First-principles data

VScSi$_2$ (No. 31) | LDA | volume 14.7 Å³/atom
Zr5C2N3 (C2/m), -0.75% uniaxial strain along [100] | r2SCAN+rVV10 | density of states within about 0.2 eV of the Fermi level 0.264 states/eV per atom
ordered WS$_{0.5}$Se$_{1.5}$ (No. 10), ε$_{biax}$ = -1% in the (001) plane | PBE+D3(BJ) | calculated band gap 0.83 eV
wurtzite aluminum nitride | PET-OMat-S (machine-learned potential) | volume 10.6 Å³/atom; vs observed: volume = 10.43 Å³/atom (diffraction)
InGa2PSb2 (Imm2), +2.4% uniaxial strain along [100], other dimensions held | SevenNet-0 (machine-learned potential) | energy relative to the unstrained cell 3.311 meV/atom | uniaxial stress, positive in tension 1.482 GPa
HfZrO4 (I-4m2) | CHGNet 0.3.0 (machine-learned potential) | volume 14.5 Å³/atom
MoSSe (P3m1) | rev-vdW-DF2 | elastic constant C44 12.86 GPa | Poisson's ratio (Hill average) 0.234
SnS (Pnma), +1% uniaxial strain along [001] | SevenNet-l3i5 (machine-learned potential) | lowest optical phonon at the zone centre (negative if imaginary) 25.51 cm⁻¹
In<sub>2</sub>GaAlSe<sub>6</sub> (Cm) | HSE06@PBE | calculated smallest direct gap 1.967 eV
CoNaCs$_2$F$_6$ (No. 166) | PBE0 | net magnetic moment 0.20 μB/atom
GaBN$_2$ (No. 160), at p = 5 GPa | r²SCAN | lowest optical phonon at the zone centre (negative if imaginary) 272.6 cm⁻¹
Ga$_4$Mn (No. 229) | PET-OMat-S (machine-learned potential) | volume 17.7 Å³/atom
ScCu3Se3 (R-3) | r²SCAN | volume 18.5 Å³/atom
BiCuCs$_2$F$_6$ (No. 123) | PET-MAD-S 1.6 (machine-learned potential) | elastic constant C44 17.46 GPa
AlSc$_2$BN$_4$ (No. 6) | GGA-PBEsol | mean distance from the Sc site to its 4 nearest neighbours 2.173 Å
ZnPbSSe (No. 156) | LDA | hole mass (harmonic mean over directions) 0.705 m_e
gallium(II) selenide, nanosheet | rSCAN | calculated smallest direct gap 2.537 eV
WHfO$_5$ (No. 107), at p = 10 GPa | HSE06@PBE | calculated band gap 3.49 eV
Br$_2$Cl$_3$F$_3$ (No. 8), ε$_{biax}$ = +1.5% in the (001) plane | LDA (remark: doubtful: it relaxed to a cell whose proportions differ from the given one's by over 8%) | hole mass (harmonic mean over directions) 1.899 m_e | energy relative to the unstrained cell 0.495 meV/atom | mean in-plane stress, positive in tension 0.238 GPa
cubic caesium antimonide, under uniaxial strain of -2% in the [110] direction | GGA-PBE | mean electron effective mass 0.15 m_e
MoCrN$_2$ (No. 164) | GGA-PBE (remark: doubtful) | lowest optical phonon at the zone centre (negative if imaginary) 171.0 cm⁻¹
diamond (carbon) | PBE0 | calculated smallest direct gap 7.708 eV; vs observed: smallest direct gap = 7.4 eV (diamond, 300 K)
RhHf$_2$ (No. 140) | r²SCAN | lattice constant a 6.401 Å | lattice constant c 5.663 Å | density 13.17 g/cm³ | mean distance to the nearest neighbour 2.762 Å | shortest distance from Rh to its first shell of neighbours 2.762 Å | longest distance from Rh to its first shell of neighbours 2.831 Å
Sc3GaO6 (R3), at 8 GPa | GGA-PBE (remark: doubtful) | hole mass (harmonic mean over directions) 1.374 m_e
Ni$_2$MnCo$_3$Fe$_2$ (No. 47) | GGA-PBEsol | density 8.807 g/cm³ | mean distance to the nearest neighbour 2.433 Å | lattice constant a 3.377 Å | lattice constant b 3.554 Å | mean distance from the Mn site to its 12 nearest neighbours 2.520 Å
BiMn$_2$Cl (No. 156), at p = 1.5 GPa | GGA-PBE | lattice constant a 4.057 Å | lattice constant c 6.395 Å | density 6.455 g/cm³ | mean distance to the nearest neighbour 2.815 Å | shortest distance from Bi to its first shell of neighbours 2.793 Å | longest distance from Bi to its first shell of neighbours 2.794 Å
BiSb$_5$Te$_9$, nanosheet, uniaxial Δa/a$_0$ = +2%, with a the shortest lattice vector | WC | mean electron effective mass 0.10 m_e
GaBNSb (No. 25), at p = 6 GPa | RPBE | calculated band gap 0.00 eV
ordered MgS$_{0.8}$Se$_{0.2}$ (No. 160) | PET-OMat-S (machine-learned potential) (remark: without LO-TO splitting) | highest zone-center phonon frequency 396 cm-1
α-cristobalite SiO2 (P41212), -2% uniaxial strain along [110] | GGA-PBE (remark: without LO-TO splitting) | highest zone-center phonon frequency 1170 cm-1; vs observed: unstrained SiO2 (P41212): highest zone-centre phonon = 1196 cm⁻¹ (powder, infrared spectroscopy)
calcium metavanadate (No. 12), at p = 3 GPa | GGA-PBE | hole mass (harmonic mean over directions) 2.240 m_e
AlGa$_3$N$_3$P (No. 156), ε$_{biax}$ = +0.75% in the (0001) plane | GGA-PBE | lattice constant a 3.387 Å | lattice constant c 11.13 Å | density 4.643 g/cm³ | mean distance to the nearest neighbour 1.997 Å | shortest distance from N to its first shell of neighbours 1.896 Å | longest distance from N to its first shell of neighbours 2.048 Å